{"compound": "cubic PbZrO3", "space_group": "Pm-3m", "method": "HSE06@PBE", "calculated E_gap [eV]": 3.5}
{"compound": "CaSO4", "space_group": "F-43m", "system": "+2% [111] uniaxial strain, lateral dimensions fixed", "method": "DFT (r2SCAN)", "remark": "doubtful", "directionally averaged hole effective mass (harmonic mean) [m0]": 4.159}
{"compound": "ScTaO4", "space_group": "C2/c", "method": "PBE0", "calculated smallest valence-to-conduction band gap at the same k-point [eV]": 6.293}
{"compound": "CuAu-ordered Ga2AsP", "space_group": "P-4m2", "method": "DFT-PBE", "remark": "doubtful", "total (electronic + ionic) dielectric constant": 15}
{"compound": "Ge", "space_group": "R-3m", "method": "DFT (LDA)", "density of states within about 0.2 eV of the Fermi energy [states/eV per atom]": 0.409, "average Fermi velocity [10⁵ m/s]": 7.267}
{"compound": "Al4PAsSb2", "space_group": "Ama2", "method": "DFT (LDA)", "atomic volume [Å^3/atom]": 25}
{"compound": "Hf4Se3S5", "system": "two-dimensional (2D) nanosheet, biaxially strained in plane by +2.4%", "method": "revTPSS", "EA [eV]": 5.1}
{"compound": "SnGe7", "space_group": "Amm2", "method": "DFT-PBE", "atomic volume [Å^3/atom]": 25}
{"compound": "Au3Al2GaS6", "space_group": "Cm", "method": "DFT-PBE", "calculated E_gap [eV]": 0.0}
{"compound": "BaCaNb2O6", "space_group": "P4/mmm", "method": "DFT-PBEsol", "cell parameter a [Å]": 4.032, "lattice parameter c [Å]": 8.053, "volumetric mass density [g cm⁻³]": 5.824, "average nearest-neighbor distance [Å]": 2.167, "minimum first-shell distance around Nb [Å]": 1.967, "maximum first-shell Nb–neighbour separation r_max [Å]": 2.060}
{"compound": "α-Fe", "method": "DFT (r2SCAN)", "atomic volume [Å^3/atom]": 12, "experiment": "volume 11.70 Å³/atom (8 K, diffraction)"}
{"compound": "Pb2TaTiO6", "space_group": "Fm-3m", "method": "DFT-PBEsol", "electronic density of states at the Fermi level N(E_F) [states/eV per atom]": 0.275}
{"compound": "Co3Ni2Ag", "space_group": "P-3m1", "method": "EAM (force field)", "K_0 [GPa]": 141}
{"compound": "Nb3VO8", "space_group": "Cmmm", "system": "uniaxial strain ε = -2% along [010]", "method": "DFT-PBEsol", "remark": "not the ground state; doubtful: the result may have an error that comes from the set-up or the analysis", "maximum atom-resolved spin moment [Bohr magnetons]": 1.440}
{"compound": "W3MoSe6Te2", "space_group": "Pmm2", "method": "PBE+D3(BJ)", "directionally averaged hole effective mass (harmonic mean) [m0]": 0.979, "Voigt–Reuss–Hill shear modulus [GPa]": 42.92, "Young's modulus (Voigt–Reuss–Hill average) [GPa]": 102.0, "VRH Poisson's ratio": 0.189}
{"compound": "Sc2GaAlO6", "space_group": "P-6m2", "system": "external pressure of 16 GPa", "method": "DFT-PBE", "directionally averaged hole effective mass (harmonic mean) [m0]": 1.074}
{"compound": "Ge2In2O5", "space_group": "P-3m1", "method": "GW (G0W0@PBE)", "calculated smallest valence-to-conduction band gap at the same k-point [eV]": 0.706}
{"compound": "Mo3VS8", "space_group": "Pmm2", "system": "(010)-plane biaxial strain: +0.5%", "method": "PBE+D3(BJ)", "atomic volume [Å^3/atom]": 17}
{"compound": "ZnB4Sn", "space_group": "Pmmm", "method": "DFT (LDA)", "density of states within about 0.2 eV of the Fermi energy [states/eV per atom]": 0.225}
{"compound": "Rb4AgCl5", "space_group": "Immm", "method": "PW91", "atomic volume [Å^3/atom]": 33}
{"compound": "Mn2Co4SiSb", "space_group": "R-3m", "method": "rVV10", "enthalpy of formation [eV atom⁻¹]": -0.2}
{"compound": "TaSi2", "space_group": "Fm-3m", "method": "DFT (LDA)", "electronic density of states at the Fermi level N(E_F) [states/eV per atom]": 0.820, "average Fermi velocity [10⁵ m/s]": 5.448}
{"compound": "SiSn", "space_group": "P3m1", "system": "(0001)-plane biaxial strain: +1.5%", "method": "MACE-MPA-0 (machine-learned potential)", "strain energy E_s [meV atom⁻¹]": 3.398, "avg. in-plane stress (+ = tension) [GPa]": 1.307}
{"compound": "Cd2AsBr", "system": "two-dimensional (2D) nanosheet", "method": "hybrid DFT (HSE06)", "remark": "doubtful", "EA [eV]": 4.3}